Computed values

Crystal; Symmetry; Case; Functional; Remark; net spin moment [μB per atom]; observed
V-Au compound VAu; P4/nmm; at a pressure of 4 GPa; DFT (r2SCAN); -; 0.44; -
RuCoAl; Cmcm; -0.8% biaxial strain in the (001) plane; hybrid DFT (HSE06); -; 0.95; -
MoTeS4; P2/m; +3% biaxial strain in the (100) plane; hybrid DFT (HSE06); -; 0.33; -
TiSiCSn; R3m; -; DFT (PBEsol); -; 0.13; -
VInF3; Pm-3m; -3% biaxial strain in the (111) plane; WC; -; 0.00; -
La₂Co₂GeSi; P4mm; -; hybrid DFT (HSE06); doubtful: it relaxed to a cell whose proportions differ from the given one's by over 8%; 0.62; -
KRhF₆ (potassium rhodium fluoride); R3̄; at a pressure of 10 GPa; DFT-LDA; -; 0.25; -
Cu₂AlBiO₆ (copper aluminum bismuth oxide); R3; -; rSCAN; -; 0.20; -
CrGeF₆; R3̄; -; HISS; -; 0.50; -
Ti-Cu-Pd compound Ti₂CuPd₅; I4/mmm; ε_biax = -3.6% in the (001) plane, all other strains zero; DFT-LDA; -; 0.00; -
Nb-Co-Ni-Al compound NbCoNiAl; F4̄3m; at a pressure of 4.5 GPa; hybrid DFT (HSE06); -; 0.62; -
fct CoPt; -; -1.2% uniaxial strain parallel to [110]; r²SCAN+SOC; -; 1.20; unstrained CoPt (P4/mmm): net moment = 1.2 μB/atom